Compound  Space group  System  Method  Remark  Result  experiment
Al5PAs4  I-4  (001) biaxial strain, ε = -1.5%  PBE  without LO-TO splitting  top zone-centre optical mode 407 cm-1  -
2H-WSe2  P63/mmc  -  r2SCAN+rVV10  -  average volume per atom 20.7 Å3/atom  volume = 20.26 Å³/atom (diffraction)
Sn4Si4C5Ge3  Pm  (100) plane strained biaxially by -2.25%, remaining dimensions unchanged  LDA  -  DOS near EF (about ±0.4 eV) 0.141 states/eV per atom  -
Zr2Fe2AsI  R3m  P = 10 GPa  r²SCAN  -  calculated band gap Eg 1.15 eV  -
ilmenite-type MgGeO3  -  -  rigid-ion Morse (force field)  -  average volume per atom 9.9 Å3/atom  volume = 9.67 Å³/atom (diffraction)
SnHgSeTe  Pmm2  -  PBEsol  -  average volume per atom 27.4 Å3/atom  -
NbWO4  P-6m2  +1% biaxial strain in the (0001) plane  PBE+D3(BJ)  -  average volume per atom 12.1 Å3/atom  -
Ni-Pd-Sn compound Ni2PdSn  Fm-3m  -  PBEsol  -  heat of formation -0.26 eV atom⁻¹  -
Mo-Al compound Mo2Al3  I4/mmm  -  PBE  -  crystal density 5.846 g/cm3; average nearest-neighbor distance ⟨dNN⟩ 2.655 Å; cell length a 3.343 Å; lattice constant c 13.87 Å; average distance from the Mo site to its 14 nearest neighbors 2.907 Å  -
cesium sodium lanthanum chloride Cs2NaLaCl6  P4/mmm  -  PBEsol  -  lowest zone-center optical phonon frequency (negative if imaginary) -41.60 cm-1  -
NbOSe  Cmmm  -  PBE  -  cell length a 6.774 Å; lattice constant b 9.187 Å; lattice constant c 3.246 Å; crystal density 6.177 g/cm3; average nearest-neighbor distance ⟨dNN⟩ 2.240 Å  -
Bi2Se3  -  sheet  revPBE+D3(BJ)  -  E_vac − E_VBM 5.84 eV  -